| compound | space group | case | method | remark | result | measured |
|---|---|---|---|---|---|---|
| monoclinic Mo₃S₂Se₄ | Cm, No. 8 | sheet, 2 layers | rVV10 | - | hole eff. mass (directional harmonic avg.) 1.180 mₑ | - |
| HgNO3I | Pnma | - | LDA | doubtful | hole eff. mass (directional harmonic avg.) 6.075 mₑ | - |
| La2CoPtO6 | P21/c | - | HISS | - | hole eff. mass (directional harmonic avg.) 0.834 mₑ; highest spin moment of any atom 2.639 μ_B | ordered moment 2.8 μB (monoclinic double perovskite, for Co, 12 K, neutron powder diffraction) |
| Ca2SnS3O | Pmc21 | - | PBEsol | - | hole eff. mass (directional harmonic avg.) 0.619 mₑ | - |
| monoclinic SrMgC₄ | C2/m, No. 12 | - | r2SCAN+D4 | - | hole eff. mass (directional harmonic avg.) 1.979 mₑ | - |
| monoclinic Pb₃Hg₃SeS₅ | Cm, No. 8 | - | PBEsol | - | hole eff. mass (directional harmonic avg.) 0.899 mₑ | - |
| orthorhombic NaH₃O₂ | Pbca, No. 61 | sheet, 2 layers | HSE06+D3 | doubtful | hole eff. mass (directional harmonic avg.) 6.471 mₑ | - |
| orthorhombic K₅H₄F | Immm, No. 71 | - | MGGAC | doubtful | hole eff. mass (directional harmonic avg.) 2.000 mₑ | - |
| Rb2ZrSb2 | Ibam | - | r2SCAN | - | hole eff. mass (directional harmonic avg.) 0.389 mₑ | - |
| Sc2Bi2Sb2Te9 | Cm | - | r2SCAN+D3(BJ) | doubtful: differences from other cells or methods may come from unequal k-meshes, smearings or other settings | hole eff. mass (directional harmonic avg.) 0.267 mₑ | - |
| monoclinic Be₃Zn₃SiGe₅As₁₂ | C2, No. 5 | - | r2SCAN | - | hole eff. mass (directional harmonic avg.) 0.186 mₑ; mixing enthalpy with respect to C2 BeZnSi₂As₄ and C2 BeZnGe₂As₄ 1.040 meV per atom | - |
| trigonal LaH₂I | P3̄m1, No. 164 | - | MS-PBEl | - | hole eff. mass (directional harmonic avg.) 2.119 mₑ | - |
| tetragonal Mg₂HgZnSe₄ | I4̄2m, No. 121 | - | SCAN+rVV10 | - | hole eff. mass (directional harmonic avg.) 0.337 mₑ | - |
| Co4Se4BrCl3 | P1 | - | rVV10 | doubtful: it relaxed to a cell whose proportions differ from the given one's by over 8% | hole eff. mass (directional harmonic avg.) 1.827 mₑ; shear modulus (VRH average) 20.66 GPa; polycrystalline Young's modulus (Hill) 52.93 GPa; ω_max(Γ) of the simulation cell 286.0 cm^-1; mixing enthalpy with respect to C2/m CoSeBr and C2/m CoSeCl 1.930 meV per atom; Hill-averaged Poisson ratio 0.281 | - |
| trigonal Nb₃TeI₇ | P3m1, No. 156 | - | rVV10 | doubtful | hole eff. mass (directional harmonic avg.) 2.777 mₑ | - |
| monoclinic Cs₄PbGe₃Sb₄ | Cm, No. 8 | - | r2SCAN | - | hole eff. mass (directional harmonic avg.) 0.243 mₑ; mixing enthalpy with respect to P63mc CsGeSb and P63mc CsPbSb 15.31 meV per atom | - |
| cubic NaBa₂O₆At | Fm3̄m, No. 225 | - | PBEsol | doubtful | hole eff. mass (directional harmonic avg.) 1.552 mₑ | - |
| Cr2Se2ClI | Pmm2 | - | HSEsol | - | hole eff. mass (directional harmonic avg.) 0.388 mₑ; highest spin moment of any atom 3.142 μ_B | - |
| monoclinic Na₁₀CuAgAs₄ | P2/m, No. 10 | - | r2SCAN | - | hole eff. mass (directional harmonic avg.) 0.583 mₑ; median optical transition energy E_med 3.556 eV; mixing enthalpy with respect to R3̄m Na₅AgAs₂ and R3̄m Na₅CuAs₂ 1.733 meV per atom | - |
| BiGaO3 | P21/c | - | r2SCAN | - | hole eff. mass (directional harmonic avg.) 1.799 mₑ | - |
| orthorhombic Li₂PbS₂Se | Cmc2₁, No. 36 | - | r2SCAN | - | hole eff. mass (directional harmonic avg.) 0.734 mₑ | - |
| orthorhombic CsRbInBr₅ | Pmmm, No. 47 | - | r2SCAN | doubtful | hole eff. mass (directional harmonic avg.) 1.211 mₑ | - |
| Fr2Cs2CuBr3 | Cmmm | - | MS1 | doubtful | hole eff. mass (directional harmonic avg.) 3.314 mₑ | - |
| Sb4SiSe7S | R3m | - | PBEsol+D3 | - | hole eff. mass (directional harmonic avg.) 0.493 mₑ; mixing enthalpy with respect to F4̄3m Sb₄SiSe₈ and F4̄3m Sb₄SiS₈ -6.918 meV per atom | - |
| orthorhombic Sc₂GaAlAs₄ | Amm2, No. 38 | - | LDA | - | hole eff. mass (directional harmonic avg.) 0.796 mₑ; ω_max(Γ) of the simulation cell 333.6 cm^-1 | - |
| monoclinic ZnCdHg₄Se₂Te₄ | C2, No. 5 | - | PBEsol | doubtful: it relaxed to a cell whose proportions differ from the given one's by over 8% | hole eff. mass (directional harmonic avg.) 0.508 mₑ; mixing enthalpy with respect to C2 CdHg₂SeTe₂ and C2 ZnHg₂SeTe₂ 1.126 meV per atom | - |
| Pb2CdO2I2 | C2/m | sheet, 1 layer | rVV10 | doubtful | hole eff. mass (directional harmonic avg.) 0.492 mₑ | - |
| monoclinic GaAl₃P₂Sb₂ | Cm, No. 8 | - | PBEsol | - | hole eff. mass (directional harmonic avg.) 0.188 mₑ; shear modulus (VRH average) 36.37 GPa; polycrystalline Young's modulus (Hill) 92.18 GPa; ω_max(Γ) of the simulation cell 412.3 cm^-1; Hill-averaged Poisson ratio 0.267; Vickers hardness HV from an empirical formula 5.493 GPa | - |
| monoclinic Ba₂ZnAsSb | P2₁/m, No. 11 | - | r2SCAN | - | hole eff. mass (directional harmonic avg.) 0.215 mₑ | - |
| monoclinic La₆AgAuO₁₂ | C2/m, No. 12 | - | PBEsol+D3(BJ) | doubtful | hole eff. mass (directional harmonic avg.) 1.992 mₑ | - |
| rhombohedral BaBi₂B₂O₇ | R32, No. 155 | - | r2SCAN | - | hole eff. mass (directional harmonic avg.) 1.334 mₑ | - |
| Sb2S2Te | R3m | sheet, 1 layer | r2SCAN | - | hole eff. mass (directional harmonic avg.) 0.538 mₑ | - |